Calculated properties

| Formula | Space group | System | observed | Functional | Volume [Å3/atom] |
|---|---|---|---|---|---|
| hexagonal Zr6ZnSn intermetallic | P-6m2 | - | - | DFT (r2SCAN) | 21.6 |
| orthorhombic niobium manganese boride NbMnB3 | Cmcm | - | - | DFT (r2SCAN) | 9.0 |
| tetragonal terbium nickel gallium germanide Tb2NiGa4Ge2 | I4/mmm | - | - | DFT (r2SCAN) | 18.6 |
| tetragonal vanadium germanide V5Ge3 | I4/mcm | - | V5Ge3 (P63/mcm): volume 14.23 Å³/atom (diffraction) | DFT (r2SCAN) | 13.9 |
| monoclinic LaTi2Pd2 intermetallic | C2/m | - | - | DFT (r2SCAN) | 21.0 |
| CsK2Au7 | Amm2 | - | - | DFT (r2SCAN) | 27.3 |
| trigonal sodium niobium selenide NaNb6Se8 | P-3 | - | - | DFT (r2SCAN) | 20.6 |
| hexagonal Nb2FeCo3 intermetallic | P63/mmc | - | - | DFT (r2SCAN) | 13.1 |
| Ba2RhGe | P21/m | - | - | DFT (r2SCAN) | 31.5 |
| Li3TbAs2 | P-3m1 | - | - | DFT (r2SCAN) | 17.5 |
| monoclinic Cd3Se2S | Cc | - | - | r2SCAN+rVV10 | 27.2 |
| rock-salt TiC | Fm-3m | - | volume 10.13 Å³/atom (diffraction) | revTPSS | 10.1 |
| Mn5Si3-type pentaniobium trisilicide | - | - | Nb5Si3 (I4/mcm): volume 16.03 Å³/atom (diffraction) | DFT (r2SCAN) | 16.2 |
| rhombohedral Y2NiZn16 intermetallic | R3m | - | - | DFT (r2SCAN) | 15.2 |
| Al2Se3 | Cc | - | volume 24.63 Å³/atom (diffraction) | DFT (r2SCAN) | 25.4 |
| CaGeN2 | I-42d | - | - | r2SCANh | 13.1 |
| tetragonal beryllium selenate | I-4 | - | - | DFT (r2SCAN) | 12.9 |
| monoclinic AgCo(SO4)2 | C2/m | no spin | - | r2SCAN+rVV10 | 11.4 |
| trigonal barium zincate | P3121 | - | volume 16.84 Å³/atom (diffraction) | r2SCAN+rVV10 | 16.6 |
| Th2C2Te | C2/c | - | - | DFT (r2SCAN) | 21.9 |
| orthorhombic Nb2V2CoNi intermetallic | Amm2 | - | - | DFT (r2SCAN) | 13.9 |
| orthorhombic thorium nickel phosphide ThNi5P2 | Immm | - | - | DFT (PBEsol) | 13.1 |
| TmTe5 | Cmcm | - | - | rev-vdW-DF2 | 34.7 |
| orthorhombic titanium vanadium oxide Ti3VO8 | C222 | - | - | r2SCAN+U | 11.5 |
| hexagonal KGeP | P63mc | - | - | DFT (r2SCAN) | 25.2 |
| YAu3Ga2 | Pnma | - | - | DFT (r2SCAN) | 19.6 |
| Mg2Sn2As3P | C2 | - | - | r2SCAN+rVV10 | 26.7 |
| Ti5In4Al | P4/mmm | - | - | DFT (PBEsol) | 17.9 |
| monoclinic HfSi2O6 | C2/c | - | - | DFT (r2SCAN) | 12.7 |
| tetragonal MnPd15Sn4 intermetallic | P4/mmm | - | - | DFT (r2SCAN) | 15.8 |
| triclinic SrAlSi5O2N7 | P1 | - | - | DFT (r2SCAN) | 12.2 |
| orthorhombic lanthanum bismuth fluoride LaBiF6 | Amm2 | - | - | r2SCAN+rVV10 | 13.6 |